We ran DFT-r2SCAN on In2O3 (space group P21/m) and found that its crystallographic density Dx is 7.571 g/cc, its mean nearest-neighbour distance is 2.163 Å, its a-axis lattice constant is 8.833 Å, its unit-cell parameter b is 3.236 Å, its lattice constant c is 8.945 Å and its β (conventional cell) is 107.7 degrees. In experiments on In2O3 (cubic, Ia-3), the density is 7040 kg/m³, or 7.04 g/cm³.
We ran DFT-PBE on Ti4Mn2BeOs (space group P4/mmm) and found that its crystallographic density Dx is 7.622 g/cc, its mean nearest-neighbour distance is 2.603 Å, its average distance between Os and its 8 nearest neighbours is 2.614 Å and its average distance between Be and its 8 nearest neighbours is 2.599 Å.
When InB5N6 (space group Cm) is calculated with DFT-PBEsol, the crystallographic density Dx is 4.478 g/cc, the mean nearest-neighbour distance is 1.540 Å, the a-axis lattice constant is 11.63 Å, the unit-cell parameter b is 2.610 Å, the lattice constant c is 6.212 Å and the β (conventional cell) is 96.04 degrees.
We ran DFT-PBE on AlInGa4N6 (space group Cm) and found that its crystallographic density Dx is 5.722 g/cc, its mean nearest-neighbour distance is 1.954 Å, its a-axis lattice constant is 5.652 Å, its unit-cell parameter b is 9.785 Å, its lattice constant c is 5.297 Å and its β (conventional cell) is 90.06 degrees.
When ordered PdTe0.5Se0.5S (space group P21) is calculated with DFT-PBEsol, the crystallographic density Dx is 6.495 g/cc, the mean nearest-neighbour distance is 2.336 Å, the a-axis lattice constant is 5.766 Å, the unit-cell parameter b is 7.323 Å, the lattice constant c is 5.855 Å and the β (conventional cell) is 90.41 degrees.
When La2BC3 (space group Amm2) is calculated with DFT-r2SCAN, the crystallographic density Dx is 4.993 g/cc, the mean nearest-neighbour distance is 1.778 Å, the a-axis lattice constant is 5.640 Å, the unit-cell parameter b is 5.671 Å, the lattice constant c is 6.751 Å and the mean C NN distance is 1.317 Å.
We ran DFT-PBE on ordered Sn0.5Si0.25Ge0.25O2 (space group Pm) and found that its crystallographic density Dx is 6.033 g/cc, its mean nearest-neighbour distance is 1.918 Å, its a-axis lattice constant is 4.555 Å, its unit-cell parameter b is 3.042 Å, its lattice constant c is 9.261 Å and its β (conventional cell) is 90.52 degrees.
We ran PBE+D3(BJ) on BiSbTeSe2 (space group R3m) and found that its crystallographic density Dx is 7.089 g/cc, its mean nearest-neighbour distance is 2.945 Å, its a-axis lattice constant is 4.168 Å, its lattice constant c is 28.79 Å, its average distance between Te and its 3 nearest neighbours is 2.970 Å and its average distance between Se and its 3 nearest neighbours is 2.952 Å. Measurements on it find a = 4.16, c = 29.41 Å (powder XRD of crushed crystals).
When CdGa2O4 (space group R3m) is calculated with DFT-PBEsol, the crystallographic density Dx is 6.279 g/cc, the mean nearest-neighbour distance is 1.961 Å, the a-axis lattice constant is 5.958 Å, the lattice constant c is 16.30 Å and the average distance between Cd and its 4 nearest neighbours is 2.249 Å. Experimentally, CdGa2O4 (spinel, Fd-3m) has a density of 6.62 g/cm³ (X-ray density).
When HfSn2N4 (space group P21/m) is calculated with DFT-PBEsol, the crystallographic density Dx is 6.824 g/cc, the mean nearest-neighbour distance is 2.041 Å, the a-axis lattice constant is 8.358 Å, the unit-cell parameter b is 3.462 Å, the lattice constant c is 8.807 Å and the β (conventional cell) is 115.7 degrees.
We ran DFT-PBEsol on Y4S5O (space group P21212) and found that its crystallographic density Dx is 4.079 g/cc, its mean nearest-neighbour distance is 2.477 Å, its a-axis lattice constant is 6.758 Å, its unit-cell parameter b is 9.910 Å, its lattice constant c is 6.467 Å and its average distance between O and its 4 nearest neighbours is 2.326 Å.
We ran DFT-PBE on CoRu2Ni2Si10 (space group Imm2) and found that its crystallographic density Dx is 5.235 g/cc, its mean nearest-neighbour distance is 2.352 Å, its a-axis lattice constant is 3.827 Å, its unit-cell parameter b is 5.620 Å, its lattice constant c is 19.45 Å and its average distance between Co and its 8 nearest neighbours is 2.329 Å.
When Ga4P3N (space group P-43m) is calculated with DFT-PBE, the crystallographic density Dx is 4.377 g/cc, the mean nearest-neighbour distance is 2.185 Å, the a-axis lattice constant is 5.270 Å, the average distance between N and its 4 nearest neighbours is 2.083 Å and the average distance between P and its 4 nearest neighbours is 2.356 Å.
We ran DFT-PBE on Ge2C3Si3 (space group P3m1) and found that its crystallographic density Dx is 3.900 g/cc, its mean nearest-neighbour distance is 1.911 Å, its a-axis lattice constant is 3.105 Å, its lattice constant c is 13.54 Å, its average distance between Ge and its 4 nearest neighbours is 2.459 Å and its average distance between C and its 4 nearest neighbours is 1.920 Å.
We ran DFT-PBE on ordered Cd0.4Hg0.2Zn0.4Se (space group Cm) and found that its crystallographic density Dx is 5.777 g/cc, its mean nearest-neighbour distance is 2.567 Å, its a-axis lattice constant is 14.09 Å, its unit-cell parameter b is 4.244 Å, its lattice constant c is 10.46 Å and its β (conventional cell) is 119.1 degrees.
When Sn8Sb4Br3Cl (space group R-3m) is calculated with DFT-PBE, the crystallographic density Dx is 5.563 g/cc, the mean nearest-neighbour distance is 3.123 Å, the a-axis lattice constant is 8.990 Å, the lattice constant c is 21.90 Å, the average distance between Cl and its 6 nearest neighbours is 3.256 Å and the average distance between Br and its 6 nearest neighbours is 3.282 Å.